ordered W0.5Mo0.5S0.5Se1.5 in No. 156 by rev-vdW-DF2 → cell volume per atom 20 A^3/atom
antiperovskite Ca3PbO in Pm-3m by r2SCAN → cell volume per atom 23 A^3/atom [experiment: volume 22.77 Å³/atom (diffraction)]